Computed values

We ran PBEsol on Al2Rb2AsP (P2/m, no. 10) (1 + 1 superlattice) and found that its volume is 26.2 Å³/atom.

When B2AsP (P-4m2, no. 115) (2 + 2 superlattice) is calculated with mBJ, the effective mass of electrons is 0.35 m_0.

We ran PBEsol on CrFeIr2 (P2/m) (2 + 2 superlattice) (remark: doubtful) and found that its net spin moment is 0.24 μB/atom.

When AlCoFe2Sc2 (C2/m, no. 12) is calculated with PET-OMat-S (machine-learned potential), the formation energy is -0.36 eV per atom.

We ran HSE06+D3(BJ) on NbTaSe2S2 (Pm, no. 6) (2 + 2 superlattice) (remark: doubtful: this method may have relaxed the cell to another structure than the given one) and found that its formation energy is -1.08 eV per atom.

When Ba3GeO (Pm-3m) is calculated with SevenNet-l3i5 (machine-learned potential), the formation energy is -1.30 eV per atom.

When MoWPt4Co2 (C2/m) (2 + 2 superlattice) is calculated with PBEsol+DMFT, the maximum long-time d-shell magnetic moment in the paramagnetic phase is 0.504 μB, the largest instantaneous d-electron local moment is 1.791 μB and the m*/m_band is 1.420.

When Ag4FeHf (F-43m, no. 216) is calculated with PBEsol, the bulk modulus B_0 is 125 GPa.

When SnSe2 (P-3m1) is measured, the volume is 25.74 Å³/atom (diffraction). When CdI2-type SnSe2 is calculated with r2SCAN+D3(BJ), the volume is 26.3 Å³/atom.

We ran GLLB-SC on Pb2Sn2TeSSe2 (Cm) (1 + 1 superlattice) and found that its m_h* (harmonic average over directions) is 0.311 m_0.

When Ba4SbBiO (I4mm, no. 107) is calculated with r2SCAN, the effective mass of electrons is 0.23 m_0.

When RuB (P-6m2) is calculated with RPA@r2SCAN, the formation energy is -0.30 eV per atom.

We ran HSE12 on CuLiSr2P2 (Pmm2, no. 25) (1 + 1 superlattice) and found that its effective mass of electrons is 0.62 m_0.

When YSeS (Pmmn, no. 59) (2 + 2 superlattice) is calculated with r2SCAN-L (remark: doubtful: it includes the strain energy of another functional's geometry), the formation energy is -1.81 eV per atom.

As measured, MoP (P-6m2) has a volume of 14.35 Å³/atom (diffraction). When MoP (Pnma, no. 62) is calculated with HSE06, the volume is 14.2 Å³/atom.

When SrPtSnSiGe (P4mm) (1 + 1 superlattice) is calculated with HSE06, the DOS near E_F (about ±0.4 eV) is 0.247 states/eV per atom.